DFT results

Q: What does r²SCAN give for Sn2STe (space group P4/mmm) (remark: without LO-TO splitting)?
A: The highest phonon wavenumber at q = 0 (without LO–TO splitting) is 98 cm⁻¹.

Q: What does GGA-PBE give for Ag2CeAs2 (space group P-3m1) (-1.5% biaxial strain in the (10-10) plane, other dimensions held)?
A: The energy relative to the unstrained structure is 6.060 meV atom⁻¹ and the average in-plane stress (tensile positive) is -2.811 GPa.

Q: What does r²SCAN give for IrCu6Al (space group R-3m) ((0001) in-plane biaxial strain of -1%)?
A: The a is 4.051 Å, the unit cell dimension c is 20.36 Å, the ρ is 10.33 g/cc, the average nearest-neighbor distance is 2.470 Å, the shortest Ir–neighbor distance in the first coordination shell is 2.514 Å and the longest Ir–neighbour distance in the first coordination sphere is 2.870 Å.

Q: What does GGA-PBEsol give for GaAl2AsSb2 (space group Imm2) (remark: doubtful)?
A: The effective mass of electrons is 0.15 m_e.

Task: estimate the SevenNet-0 (machine-learned potential) result for Li3LaPSb (space group P3m1).
Answer: mean atomic volume 21 Å³/atom

Task: estimate the GGA-PBEsol result for Ga5P2As3 (space group Cm) (under uniaxial strain of +1.5% in the [100] direction).
Answer: longest P–neighbour distance in the first coordination sphere 2.389 Å and average lateral strain -0.286 %

Q: What does rigid-ion Morse (force field) give for Sn3SiO8 (space group Cmmm) (under uniaxial strain of +3% in the [001] direction)?
A: The mean atomic volume is 11 Å³/atom.

Q: What does PET-OMat-S (machine-learned potential) give for KPd2O3 (space group R-3m) ((0001) biaxial strain, ε_∥ = +1%, ε_⊥ = 0)?
A: The energy relative to the unstrained structure is 1.827 meV atom⁻¹ and the average in-plane stress (tensile positive) is 1.658 GPa.

Task: estimate the PBE+D3(BJ) result for Hf2ZrS6 (space group C2/m) ((001) in-plane biaxial strain of -1.5%).
Answer: a 12.90 Å, cell length b 3.562 Å, unit cell dimension c 8.559 Å, ρ 5.571 g/cc, average nearest-neighbor distance 2.534 Å and shortest S–neighbor distance in the first coordination shell 2.529 Å

Task: estimate the r²SCAN+D3(BJ) result for TaNbW2Se8 (space group Pmm2).
Answer: density of states within about 0.4 eV of the Fermi energy 0.333 states/eV per atom

Q: What does PET-MAD-S 1.6 (machine-learned potential) give for In3Ga2AlSb6 (space group Cm)?
A: The G_H is 23.93 GPa, the Young's modulus (Voigt–Reuss–Hill average) is 61.02 GPa, the Poisson's ratio from the Hill-averaged bulk and shear moduli is 0.275, the empirical Vickers hardness estimate is 3.614 GPa, the isotropic aggregate V_P is 3.788 km s⁻¹ and the polycrystalline transverse sound velocity is 2.111 km s⁻¹.

Q: What does LDA give for fcc Ir (space group Fm-3m)?
A: The density of states within about 0.2 eV of the Fermi energy is 0.884 states/eV per atom, the average Fermi velocity is 8.158 10⁵ m/s, the G_H is 247.8 GPa, the Young's modulus (Voigt–Reuss–Hill average) is 617.8 GPa, the C11 is 665.4 GPa and the C12 is 276.2 GPa.
As measured, Ir (Fm-3m) has a shear modulus of 209.6 GPa (polycrystal, 293 K), a Young's modulus of 517 GPa, a C11 of 600 GPa (fcc, 298 K, adiabatic) and a C12 of 242 GPa (single crystal, 300 K).

Q: What does GGA-PBE give for HfNb3O8 (space group Immm) (at 6 GPa)?
A: The density of states within about 0.4 eV of the Fermi energy is 0.534 states/eV per atom.

Task: estimate the r²SCAN result for KWO3 (space group Pm-3m).
Answer: density of states within about 0.2 eV of the Fermi energy 0.202 states/eV per atom

Task: estimate the optB88-vdW result for Cs2AuInBr6 (space group P4/mmm).
Answer: E_f -1.6 eV per atom

Q: What does revPBE give for B1 caesium bromide (remark: doubtful)?
A: The hole effective mass (harmonic mean over directions) is 1.764 m_e.

Q: What does r²SCAN give for a 2D sheet of WAsBr (remark: doubtful)?
A: The conduction band minimum below the vacuum level is 5.1 eV.

Q: What does GFN1-xTB (tight binding) give for SiGe (space group Pmm2) ((001) in-plane biaxial strain of +1.6%)?
A: The energy relative to the unstrained structure is 4.082 meV atom⁻¹ and the average in-plane stress (tensile positive) is 1.727 GPa.

Q: What does LDA give for BiSeBr (bismuth selenide bromide) (space group Pnma) (under uniaxial strain of +1.6% in the [100] direction)?
A: The mean atomic volume is 28 Å³/atom.

Task: estimate the PBE+D3(BJ) result for AlB2As3 (space group P-3m1) (at 1 GPa).
Answer: mean atomic volume 16 Å³/atom

Task: estimate the LAK result for cubic perovskite yttrium monoaluminate.
Answer: effective mass of electrons 0.48 m_e

Task: estimate the r²SCAN result for zincblende zinc monosulfide (space group F-43m) ((001) biaxial strain, ε_∥ = +2.4%, ε_⊥ = 0).
Answer: effective mass of electrons 0.18 m_e
In the lab, unstrained ZnS (cubic, F-43m) shows an electron mass of 0.34 m_e.

Task: estimate the PBE+rVV10L result for NbMoSe3Te (space group P3m1).
Answer: calculated band gap E_g 0.0 eV

Q: What does revTPSS give for Hf2Ta3C5 (space group R-3m) (under uniaxial strain of +1% in the [1-100] direction)?
A: The density of states within about 0.2 eV of the Fermi energy is 0.251 states/eV per atom.

Q: What does GGA-PBE give for InAl5 (space group P2/m) (under uniaxial strain of +1.2% in the [001] direction)?
A: The longest In–neighbour distance in the first coordination sphere is 3.091 Å and the average lateral strain is -0.207 %.

Task: estimate the PET-OMAD-S+D3(BJ) (machine-learned potential) result for MoCr2Si6 (space group C222) ((001) biaxial strain, ε_∥ = -2.4%, ε_⊥ = 0).
Answer: energy relative to the unstrained structure 23.98 meV atom⁻¹ and average in-plane stress (tensile positive) -14.55 GPa

Q: What does r²SCAN+rVV10 give for BaSnS2 (space group P21/c) (under uniaxial strain of -1% in the [010] direction)?
A: The mean atomic volume is 29 Å³/atom.
In the lab, unstrained BaSnS2 (P21/c) shows a volume of 28.57 Å³/atom (diffraction).

Task: estimate the LDA result for GeSi4C5 (space group R3m).
Answer: density of states within about 0.2 eV of the Fermi energy 0.186 states/eV per atom

Q: What does r²SCAN+rVV10 give for La2RuAl8 (space group P4/mmm)?
A: The density of states within about 0.4 eV of the Fermi energy is 0.327 states/eV per atom.

Task: estimate the LDA result for MoPb2 (space group P6422) (under uniaxial strain of -1.5% in the [1-100] direction).
Answer: mean atomic volume 21 Å³/atom

Q: What does GGA-PBE give for RuAl (ruthenium monoaluminide) (space group P4/mmm) (using the RuNi cell parameters) (remark: without LO-TO splitting)?
A: The highest phonon wavenumber at q = 0 (without LO–TO splitting) is 381 cm⁻¹.

Task: estimate the HSE result for ScGe2SbTe5 (space group P3m1).
Answer: calculated band gap E_g 0.6 eV